Computed values

formula, symmetry, system, expt., method, remark, result
AlGa₂P₃, No. 119, -, -, r2SCAN+D3(BJ), -, hole conductivity effective mass (directional harmonic mean) 0.274 m_0; Hill-averaged shear modulus GH 54.71 GPa; Young's modulus (Voigt–Reuss–Hill average) 137.3 GPa; C11 176.8 GPa; C12 35.46 GPa
cubic K2SnCl6, Fm-3m, +1% uniaxial strain along [111], unstrained K2SnCl6 (Fm-3m): volume = 27.64 Å³/atom (diffraction), r²SCAN, -, volume 28 Å³/atom
CoTa2O6, C2/m, -, -, GGA-PBEsol, -, shortest Ta nearest-neighbour distance 1.823 Å; maximum distance from Ta to its first-shell neighbors 2.288 Å
Sn₂HfSiO₈, No. 65, -, -, GGA-PBEsol, -, transverse wave speed cT in a polycrystalline solid 3.934 km s⁻¹; Debye temperature (elastic) 585.8 K
ReSSe, -, sheet, -, GGA-PBEsol, -, D(EF) 0.520 states/eV per atom; average in-plane Young's modulus of the sheet 125.7 N/m
ordered Mg₀.₄Zn₀.₆O, No. 44, "ε_[100] = +2%, uniaxial", -, GGA-PBEsol, -, maximum distance from O to its first-shell neighbors 1.989 Å; average lateral strain -0.744 %
SnZr₂Sr₃O₉, No. 123, P = 4 GPa, -, GGA-PBE, -, me* 0.43 m_0
CdPd₂Ti, No. 123, -, -, GGA-PBEsol, -, D(E) averaged from about 0.2 eV below to about 0.2 eV above EF 0.828 states/eV per atom; average vF 3.223 10⁵ m/s
Ta₃Si₄C₅Ge₂, No. 8, -, -, r²SCAN, -, ΔHf 0.1 eV atom⁻¹
Hf₂ZrPb₃O₉, No. 38, -, -, SCAN, doubtful: it includes the strain energy of another functional's geometry, ΔHf -2.8 eV atom⁻¹
ordered GaP₀.₈As₀.₂, No. 160, "ε_[11̄00] = -1.6%, uniaxial", -, GGA-PBEsol, -, lattice constant a 3.835 Å; lattice parameter c 47.59 Å; density 4.452 g cm⁻³; mean nearest-neighbour distance 2.355 Å; shortest Ga nearest-neighbour distance 2.350 Å; maximum distance from Ga to its first-shell neighbors 2.441 Å
tetragonal ZrOS, P4/nmm, +2% uniaxial strain along [110], -, GW (G0W0@PBE), -, calculated minimum vertical band gap 1.585 eV
YSc₂N₃, No. 139, -, -, GGA-PBE, -, bulk modulus B 177 GPa
Bi₂Te₃, -, nanosheet, -, vdW-DF, -, average in-plane Young's modulus of the sheet 52.67 N/m
BiTe, No. 166, (0001) in-plane biaxial strain of +2.25%, unstrained BiTe (P-3m1): volume = 33.94 Å³/atom (diffraction), GFN1-xTB (tight binding), doubtful: it relaxed to a cell whose proportions differ from the given one's by over 8%, volume 28 Å³/atom
ordered Si₀.₅Ge₀.₅, No. 6, (001) in-plane biaxial strain of -1%, -, GGA-PBE, -, volume 22 Å³/atom
ZrFe₂BaO₆, No. 146, -, -, r²SCAN, -, magnetization M 0.0 μB per atom
WTi₂N₃, No. 139, -, -, PET-OMAD-S (machine-learned potential), -, Hill-averaged shear modulus GH 124.5 GPa; Young's modulus (Voigt–Reuss–Hill average) 328.4 GPa; C11 473.4 GPa; C12 299.8 GPa; C13 136.0 GPa; C33 625.4 GPa
Ga₅InP₃As₃, No. 8, "-2.25% biaxial strain in (001), no Poisson relaxation", -, r²SCAN, -, me* 0.15 m_0
CuBa, No. 221, -, -, GGA-PBE, -, volume 31 Å³/atom
Ga₄B₂N₃P₃, No. 156, -, -, rev-vdW-DF2, -, D(E) averaged from about 0.4 eV below to about 0.4 eV above EF 0.149 states/eV per atom
beta-Co, -, -, "C12 = 160 GPa (298 K), C44 = 92 GPa (298 K), Poisson's ratio = 0.337 (β (fcc), 298 K); Co (P63/mmc): longitudinal speed of sound = 5.73 km/s (polycrystal), transverse speed of sound = 3000 m/s; Co (cubic close-packed (fcc), nanocrystalline, Fm-3m): ordered moment = 1.8 μB (film, 21.6 nm, for Co, 300 K, SQUID magnetometry)", GGA-PBEsol, -, C12 192.5 GPa; C44 162.4 GPa; maximum atom-resolved spin moment 1.612 μ_B; ν (Hill average) 0.293; longitudinal sound velocity vl (polycrystalline) 6.421 km s⁻¹; transverse wave speed cT in a polycrystalline solid 3.473 km s⁻¹
TiTa2Nb3N6, Cm, +4.5% shear strain between [001] and [010], -, GGA-PBEsol, -, calculated E_gap 0.0 eV
ordered CdS₀.₂Te₀.₈, No. 160, -, -, HSE, -, calculated E_gap 1.1 eV